Task: estimate the PET-OMat-S (machine-learned potential) result for RuAu$_{5}$ (C2/m, monoclinic).
Answer: cell volume per atom 17.3 Å^3/atom

Task: estimate the SevenNet-l3i5 (machine-learned potential) result for La3Pd2 (I4/mmm) (remark: doubtful: it relaxed to a cell whose proportions differ from the given one's by over 8%).
Answer: cell volume per atom 28.0 Å^3/atom

Task: estimate the r²SCAN result for Al$_{2}$Ga$_{2}$N$_{3}$As (P3m1, trigonal) (-2.4% uniaxial strain along [0001]).
Answer: cell volume per atom 13.3 Å^3/atom

Q: What does LDA give for Rb (Im-3m)?
A: The cell volume per atom is 77.5 Å^3/atom.
Experimentally, it has a volume of 88.23 Å³/atom (77 K, diffraction).

Task: estimate the r²SCAN result for Ge3STe2 (Cm).
Answer: cell volume per atom 26.0 Å^3/atom

Q: What does Stillinger-Weber (force field) give for Cd$_{2}$Hg$_{2}$STe$_{3}$ (R3m, rhombohedral)?
A: The cell volume per atom is 31.4 Å^3/atom.

Q: What does r²SCAN give for Sc2Au2Cd3 (C2/m)?
A: The cell volume per atom is 20.6 Å^3/atom.

Task: estimate the PBEsol result for V2WAl (P42/mmc).
Answer: cell volume per atom 14.2 Å^3/atom